Computed values

γ-GeTe (Pnma); LDA (remark: doubtful); volume 25.4 Å3/atom; vs observed: GeTe (Fm-3m): volume = 27.16 Å³/atom (diffraction)
rhombohedral Li2 Mn1 O8 Ta3 (R3m), +2% uniaxial strain along [0001]; PBE; volume 11.8 Å3/atom
orthorhombic Nb1 Si2 Y1 (Pmn2₁); PET-MAD-S 1.6 (machine-learned potential); volume 18.0 Å3/atom
Ga2AlPAs2 (Cm), -1% biaxial strain in the (001) plane; GFN1-xTB (tight binding); volume 22.5 Å3/atom
rutile WO2 (P42/mnm); vdW-DF; volume 11.6 Å3/atom; vs observed: WO2 (P21/c): volume = 11.09 Å³/atom (diffraction)
PbTiS3 (Pm-3m); PBEsol; volume 20.8 Å3/atom
orthorhombic O1 Sn1 (Cmc2₁); rev-vdW-DF2; volume 18.0 Å3/atom; vs observed: volume = 19.88 Å³/atom (diffraction)
cubic BaF2 (Fm-3m); PET-OMAD-S (machine-learned potential); volume 19.5 Å3/atom; vs observed: volume = 19.86 Å³/atom (diffraction)
rock-salt ZrN (Fm-3m); r²SCAN; volume 12.1 Å3/atom; vs observed: volume = 11.99 Å³/atom (diffraction)
Ba2ZrSnO6 (P4/mmm); PBEsol; volume 14.4 Å3/atom
orthorhombic Ir1 Mo1 O4 (Cmmm), at 20 GPa; PET-OMat-S (machine-learned potential) (remark: not the ground state); volume 10.6 Å3/atom
trigonal Al1 As2 Ga1 (P3m1); MACE-MPA-0 (machine-learned potential); volume 23.6 Å3/atom
orthorhombic Nb2 O5 (Pmmn); r2SCAN+rVV10; volume 13.9 Å3/atom; vs observed: Nb2 O5 (C2/c): volume = 11.91 Å³/atom (diffraction)
monoclinic Cd1 Hf1 O7 Si2 (C2), -2.4% biaxial strain in the (100) plane; PBEsol; volume 11.9 Å3/atom
monoclinic Cu6 Mg1 O7 (C2/m); LDA (remark: doubtful); volume 8.9 Å3/atom
monoclinic Ge1 Ni3 Si3 Ta1 (Pm), +1.5% biaxial strain in the (001) plane; PET-OMat-S (machine-learned potential); volume 13.8 Å3/atom
orthorhombic Si8 Ta1 W2 Zr1 (C222), -2% uniaxial strain along [100]; PET-OMat-S (machine-learned potential); volume 14.4 Å3/atom
monoclinic Cd1 O6 Zn5 (Cm), +1.6% uniaxial strain along [001]; PBEsol; volume 12.5 Å3/atom
rock salt InTe, at 6 GPa; PBE+D3; volume 27.1 Å3/atom; vs observed: InTe (Fm-3m) at ambient pressure: volume = 29.22 Å³/atom (diffraction)
tetragonal Ge2 Sn3 (P4/mbm), -0.5% uniaxial strain along [110]; SevenNet-l3i5 (machine-learned potential); volume 24.6 Å3/atom
monoclinic Fe1 S2 Se2 Zr2 (Cm), +0.5% biaxial strain in the (001) plane; PBE; volume 21.6 Å3/atom
monoclinic ZrO₂ (P2₁/c), at 7.5 GPa; PBEsol; volume 11.1 Å3/atom; vs observed: ZrO2 (P21/c) at ambient pressure: volume = 11.73 Å³/atom (298 K, diffraction)
rhombohedral Mo1 N1 W1 (R3m), at 4.5 GPa; AM05; volume 11.7 Å3/atom
orthorhombic C2 Hf1 N6 Nb7 (Pmm2), -2.4% biaxial strain in the (100) plane; PET-OMat-S (machine-learned potential); volume 10.8 Å3/atom
parascandolaite (KMgF₃); r²SCAN; volume 12.5 Å3/atom; vs observed: volume = 12.67 Å³/atom (diffraction)
orthorhombic C3 Ge1 Pb4 (Amm2), -1% biaxial strain in the (010) plane; PBEsol; volume 21.1 Å3/atom
Al2PAs (R3m); PW91; volume 22.1 Å3/atom
hexagonal C1 In1 Ti2 (P6₃/mmc); PBEsol; volume 14.7 Å3/atom
NbWS4 (Cm), -4.5% uniaxial strain along [010]; r2SCAN+D3(BJ); volume 17.9 Å3/atom
Ta2O5 (Pmm2), -1% biaxial strain in the (001) plane; PET-MAD-S 1.6 (machine-learned potential); volume 12.2 Å3/atom; vs observed: unstrained Ta2O5 (Pmmm): volume = 12.73 Å³/atom (diffraction)
orthorhombic Ba1 Hf1 O6 Sn1 Sr1 (Pmmm); r²SCAN; volume 14.0 Å3/atom
monoclinic S3 Se1 Sn2 (Pm); PBE+D3(BJ); volume 23.2 Å3/atom